Simulation summary

[an optimally tuned hybrid with spin-orbit coupling] Ga2SiSe (I-42d): calculated energy gap = 1.67 eV
[r2SCAN meta-GGA] ZrTiZnN (010) (Cmcm): electron work function = 4.79 eV
[AMSET (on r2SCAN's bands)] ordered GaSe0.5S0.5 (P-3m1): electron mobility in the cell = 91.2 cm²/Vs, μh in the photovoltaic cell = 82.1 cm²/Vs
[r2SCAN meta-GGA] K3Mg2H7 (I4/mmm): bulk elastic modulus = 28 GPa
[r2SCAN+DMFT at 600 K with a fixed double counting] TiV2C3 (Immm): percentage of magnetic-ion-derived states at the poorer edge of the DMFT gap Eg, reported as 0 if Eg is zero or set by a wide band = 0.00 %
[diffusion Monte Carlo on cohesion (with LDA's fixed nodes, against r2SCAN)] Ba3As14 (P21/c): DMC correction to the cohesive energy = -0.05 eV per atom
[r2SCAN meta-GGA] FeGa3 (P42/mnm), (111) surface, no spin: surface energy per unit area = 1.39 J/m2
[diffusion Monte Carlo on cohesion (with LDA's fixed nodes)] LiScSi2O6 clinopyroxene (C2/c): diffusion Monte Carlo cohesive energy = 6.44 eV per atom
[r2SCAN meta-GGA] Ta2MnFe3 (P63/mmc), (10-11) surface: surface energy per unit area = 2.92 J/m2
[DFT (HSE06)] vanadium dioxide(M1) (P21/c): HSE06 starting-point band gap for G0W0 = 2.00 eV
[r2SCAN meta-GGA] TiVP (Pnma): magnetization M = 0.00 μ_B/atom
[r2SCAN+rVV10] BaIr2In3 (P6/mmm): theoretical density = 10.33 g/cm^3, energy relative to competing phases = 145 meV atom⁻¹, cohesion energy = 4.49 eV per atom, total DOS at the Fermi energy = 0.61 per eV per atom
[AFQMC on cohesion (against r2SCAN)] anticotunnite lithium oxide: cohesive energy correction ΔE_coh from AFQMC = 0.07 eV per atom
[r2SCAN+U] HfV2O6 (Pbcn): calculated smallest valence-to-conduction band separation at the same k-point = 0.71 eV
[r2SCAN meta-GGA] BaCoO2 (P3121): formation energy from the elements = -2.00 eV per atom
[r2SCAN+U+rVV10] CaV4O9 (P4/n): volume per atom = 12.0 A^3/atom [experiment: volume = 12.42 Å³/atom (diffraction)]
[r2SCAN+U+rVV10] Mg5O2(AsO4)2 (P-1), no spin: bulk elastic modulus = 53 GPa
[r2SCAN meta-GGA] chalcopyrite cadmium silicon arsenide (101): surface energy per unit area = 0.77 J/m2
[r2SCAN meta-GGA] Ag2AsSe3 (P-1): volume per atom = 24.6 A^3/atom
[r2SCAN meta-GGA] chalcopyrite zinc tin arsenide: G = 36 GPa, Young's modulus E = 89.8 GPa [experiment: Young's modulus = 98 GPa]
[r2SCAN meta-GGA] TlNbSe2 (0001) (P-6m2): electron work function = 2.83 eV
[HSE06 hybrid DFT] CaMg2As2 (P-3m1): calculated energy gap = 1.91 eV
[r2SCAN meta-GGA] monocalcium aluminate (100) (P21/c): ionization energy = 5.02 eV
[r2SCAN+rVV10] Ho3ScO6 (Ia-3): theoretical density = 7.65 g/cm^3, energy relative to competing phases = 26 meV atom⁻¹
[r2SCAN+rVV10] AgMg2AlTe4 (I-42m): magnetization M = 0.00 μ_B/atom
[r2SCAN meta-GGA] CsYMnSe3 (010) (Cmcm): ionization energy = 2.92 eV
[HSE06 fit to orders] beta-ferric oxide, transition: Néel: Curie-Weiss temperature from HSE06 energy mapping = -640 K [experiment: Fe2O3 (hematite, R-3c): Curie-Weiss temperature = -2000 K]
[r2SCAN meta-GGA] CsCl-type VFe: G = 95 GPa, Young's modulus E = 219 GPa [experiment: shear modulus = 65.6 GPa (ultrasonic pulse-echo)]
[r2SCAN meta-GGA] Au2ZnGa2 (10-10) (P63/mmc): surface energy per unit area = 0.69 J/m2
[HSE06 hybrid DFT] wurtzite-stannite Cu2MgSiS4: calculated smallest valence-to-conduction band separation at the same k-point = 3.07 eV [experiment: band gap = 3.2 eV (orthorhombic)]
[an optimally tuned hybrid with spin-orbit coupling] K2GeSe3 (P-1): calculated energy gap = 3.67 eV
[HSE06 hybrid DFT] ThCN (C2/m): calculated energy gap = 2.39 eV